First-principles data

Within HSE06, Ca₂ZnO₃ [C2/m, no. 12] is found to have a calculated Eg^dir of 4.825 eV.
Within mBJ, Ca₃SeC₃ [P6̄m2, no. 187] (under uniaxial strain of -2.25% in the [0001] direction, other dimensions fixed) is found to have a calculated Eg^dir of 2.671 eV.
GaAl2B2P5 [R3m] (on the lattice of GaAl2B2As5) was studied in HSE06, where its calculated Eg^dir equals 1.555 eV.
BaGeF₄ [P4/mmm, no. 123] was studied in MS1, where its calculated Eg^dir equals 4.742 eV.
Within DD-RSH-CAM+SOC, corundum-type In₂O₃ [R3̄c, no. 167] (-0.75% isotropic strain within the (112̄0) plane) is found to have a calculated Eg^dir of 3.844 eV. Experiment gives unstrained In2O3 (cubic, Ia-3) a band gap of 2.8 eV.
GeSi₅C₆ [C222, no. 21] (constrained to the SnSi₅C₆ lattice) was studied in HSE06, where its calculated Eg^dir equals 2.373 eV.
Within DD-PBE0, Al₂TeSe₄ [I4/m, no. 87] (pressurized to 1.5 GPa) is found to have a calculated Eg^dir of 2.419 eV.
ordered AgGa₀.₅Al₀.₅O₂ [I4̄, no. 82] was studied in r2SCAN, where its calculated Eg^dir equals 1.042 eV.
CsHF [C2/m] (at 4.5 GPa) was studied in TPSS, where its calculated Eg^dir equals 6.061 eV.
Within GLLB-SC, PbHfO₃ [Ima2, no. 46] is found to have a calculated Eg^dir of 4.789 eV. Experimentally, PbHfO3 (perovskite, Pbam) has a band gap of 3.4 eV (optical measurement).
Within SCAN0, Cs2Li2SeTe [P4mm] is found to have a calculated Eg^dir of 4.039 eV.
Within RS-DDH, AgF₂H [P6₃/mmc, no. 194] is found to have a calculated Eg^dir of 6.161 eV.
Within GLLB-SC, Li₂GeMoN₄ [I4̄, no. 82] (-1% isotropic strain within the (001) plane) is found to have a calculated Eg^dir of 3.114 eV.
Within r2SCAN+rVV10, Bi₂S₂Se [R3m, no. 160] is found to have a calculated Eg^dir of 0.806 eV.
Within mBJ, cubic MgO₂ (uniaxial strain ∥ [001]: -3%) is found to have a calculated Eg^dir of 6.953 eV. In the lab, MgO2 (Pa-3) shows an optical gap of 4.41 eV (nanostructure, UV-Vis absorption).
ordered In₀.₂Al₀.₈N [R3̄m, no. 166] was studied in DSH (remark: doubtful: differences from other cells or methods may come from unequal k-meshes, smearings or other settings), where its calculated Eg^dir equals 5.134 eV. Experimentally, In0.2Al0.8N (alloy, P63mc) has a band gap of 4.24 eV (film, along c, 300 K, spectroscopic ellipsometry).
Within HSE06, tetradymite (Bi₂Te₂S) [R3̄m, no. 166] (sheared by +1.2% between the [112̄0] and [0001] axes) is found to have a calculated Eg^dir of 0.742 eV. Measurements on unstrained Bi2Te2S (R-3m) find a band gap of 0.22 eV (polycrystal, from the Seebeck coefficient against temperature).
SrO3 [Aea2] (at 10 GPa) was studied in PBEsol, where its calculated Eg^dir equals 2.400 eV.
ordered Al₀.₂₅In₀.₇₅P₀.₇₅Sb₀.₂₅ [Pm, no. 6] (uniaxial strain ∥ [100]: +2.4%) was studied in PBE0, where its calculated Eg^dir equals 1.403 eV.
Within HSE06, La₃TaO₇ [C222₁, no. 20] is found to have a calculated Eg^dir of 5.355 eV. Measurements on La3TaO7 (orthorhombic weberite, Cmcm) find a band gap of 4.6 eV.
RbHS [P2₁/m, no. 11] (+0.75% isotropic strain within the (010) plane) was studied in HSE06, where its calculated Eg^dir equals 4.217 eV.
Within rSCAN, HfNb₂O₇ [Pa3̄, no. 205] is found to have a calculated Eg^dir of 4.211 eV.
GaAlN2 [Pmn21] (-4.5% biaxial strain in the (001) plane) was studied in DD-RSH-CAM, where its calculated Eg^dir equals 5.069 eV.
SiO₂ [C2, no. 5] (-1.6% isotropic strain within the (010) plane) was studied in evGW0@r2SCAN, where its calculated Eg^dir equals 9.268 eV. Experimentally, unstrained SiO2 (P42/mnm) has an optical gap of 8.75 eV (single crystal, 290 K, optical absorption threshold).